Computed values

DFT-PBEsol predicts that aluminum phosphide (AlP) (P4_2/mnm, tetragonal) (+3% biaxial strain in the (100) plane) (remark: without LO-TO splitting) has a highest-frequency Γ mode without LO–TO splitting of 435 cm-1.
DFT-HSE06 gives SrCaHf2O6 (Imm2, orthorhombic) (remark: without LO-TO splitting) a highest-frequency Γ mode without LO–TO splitting of 820 cm-1.
MACE-MPA-0 (machine-learned potential) gives Rb2MnF4 (I4/mmm) (remark: not the ground state; without LO-TO splitting) a highest-frequency Γ mode without LO–TO splitting of 362 cm-1.
DFT-PBEsol predicts that L21 VFe2Si (at 7.5 GPa) (remark: without LO-TO splitting) has a highest-frequency Γ mode without LO–TO splitting of 379 cm-1.
MACE-MPA-0 (machine-learned potential) gives Mg2Zn3O5 (Cm, monoclinic) (remark: without LO-TO splitting) a highest-frequency Γ mode without LO–TO splitting of 548 cm-1.
DFT-PBEsol predicts that In4AlP4Sb (R3m, rhombohedral) (remark: without LO-TO splitting) has a highest-frequency Γ mode without LO–TO splitting of 423 cm-1.
DFT-HSE06 gives HfPt2Au (P4/mmm, tetragonal) (remark: without LO-TO splitting) a highest-frequency Γ mode without LO–TO splitting of 149 cm-1.
PET-OMat-S (machine-learned potential) gives Lu4SnC2As (P-6m2) (remark: without LO-TO splitting) a highest-frequency Γ mode without LO–TO splitting of 482 cm-1.
vdW-DF-C09 predicts that A15 V3Pd (Pm-3n, cubic) (remark: without LO-TO splitting) has a highest-frequency Γ mode without LO–TO splitting of 267 cm-1.
DFT-r2SCAN predicts that Ag2ZnSiTe4 (I-4) (remark: without LO-TO splitting) has a highest-frequency Γ mode without LO–TO splitting of 334 cm-1.
SevenNet-l3i5 (machine-learned potential) predicts that HfNi2Si3 (P-4m2, tetragonal) (remark: without LO-TO splitting) has a highest-frequency Γ mode without LO–TO splitting of 379 cm-1.
DFT-PBEsol gives YSc4GaN6 (P-3m1) (remark: without LO-TO splitting) a highest-frequency Γ mode without LO–TO splitting of 636 cm-1.
DFT-r2SCAN predicts that ilmenite sodium niobate (remark: without LO-TO splitting) has a highest-frequency Γ mode without LO–TO splitting of 795 cm-1.
DFT-HSE06 predicts that SrMgGa4 (P-6m2) (remark: without LO-TO splitting) has a highest-frequency Γ mode without LO–TO splitting of 210 cm-1.
DFT-PBEsol predicts that CdHgSe2 (Cm) (-0.75% biaxial strain in the (001) plane) (remark: without LO-TO splitting) has a highest-frequency Γ mode without LO–TO splitting of 183 cm-1.
DFT-PBEsol predicts that Ca2LaInN (P4/mmm) (remark: without LO-TO splitting) has a highest-frequency Γ mode without LO–TO splitting of 234 cm-1.
DFT-PBEsol gives YRuSi (P4/nmm, tetragonal) (on the lattice of YFeSi) (remark: without LO-TO splitting) a highest-frequency Γ mode without LO–TO splitting of 389 cm-1.
DFT-r2SCAN gives MgHfAuZn (F-43m, cubic) (remark: without LO-TO splitting) a highest-frequency Γ mode without LO–TO splitting of 250 cm-1.
MACE-MPA-0 (machine-learned potential) gives Ag2BiGaS4 (I-4, tetragonal) (on the lattice of Ag2BiGaSe4) (remark: without LO-TO splitting) a highest-frequency Γ mode without LO–TO splitting of 258 cm-1.
DFT-r2SCAN predicts that Nb2Mn3Si (R-3m) (remark: without LO-TO splitting) has a highest-frequency Γ mode without LO–TO splitting of 476 cm-1.
PET-OMAD-S (machine-learned potential) predicts that Y4S5Te (C2/m, monoclinic) (remark: without LO-TO splitting) has a highest-frequency Γ mode without LO–TO splitting of 315 cm-1.
DFT-PBEsol predicts that CaTiNi2 (P4/mmm, tetragonal) (remark: without LO-TO splitting) has a highest-frequency Γ mode without LO–TO splitting of 261 cm-1.
DFT-PBEsol predicts that CsNdO2 (R-3m, rhombohedral) (remark: doubtful: the run may have ended in a false, metastable or unconverged electronic or spin state; without LO-TO splitting) has a highest-frequency Γ mode without LO–TO splitting of 418 cm-1.
DFT-r2SCAN predicts that EuIr2Ge2 (I4/mmm, tetragonal) (remark: without LO-TO splitting) has a highest-frequency Γ mode without LO–TO splitting of 261 cm-1.
DFT-r2SCAN gives AgPdGa (P-6m2, hexagonal) (remark: without LO-TO splitting) a highest-frequency Γ mode without LO–TO splitting of 214 cm-1.
DFT-PBEsol predicts that Ga3AlAs2Sb2 (Pmm2) (remark: without LO-TO splitting) has a highest-frequency Γ mode without LO–TO splitting of 345 cm-1.
GFN1-xTB (tight binding) gives Ga4P2AsSb (P-4m2, tetragonal) (remark: without LO-TO splitting) a highest-frequency Γ mode without LO–TO splitting of 320 cm-1.
DFT-PBEsol gives NbWTiC3 (Cm, monoclinic) (remark: without LO-TO splitting) a highest-frequency Γ mode without LO–TO splitting of 653 cm-1.
SevenNet-l3i5 (machine-learned potential) gives BaPtZn (P63/mmc) (remark: without LO-TO splitting) a highest-frequency Γ mode without LO–TO splitting of 158 cm-1.
Measurements on unstrained InSe (P63/mmc) find a highest zone-centre phonon of 227 cm⁻¹ (micro-Raman at room temperature). PET-OMAD-S+D3(BJ) (machine-learned potential) gives beta-InSe (P63/mmc) (-0.5% uniaxial strain along [11-20]) (remark: without LO-TO splitting) a highest-frequency Γ mode without LO–TO splitting of 230 cm-1.
DFT-PBEsol predicts that Y2Ir2Cu (Immm) (-4.5% uniaxial strain along [010]) (remark: without LO-TO splitting) has a highest-frequency Γ mode without LO–TO splitting of 225 cm-1.
DFT-r2SCAN predicts that BaPdZnIn (R3m, rhombohedral) (on the lattice of BaAuZnIn) (remark: without LO-TO splitting) has a highest-frequency Γ mode without LO–TO splitting of 162 cm-1.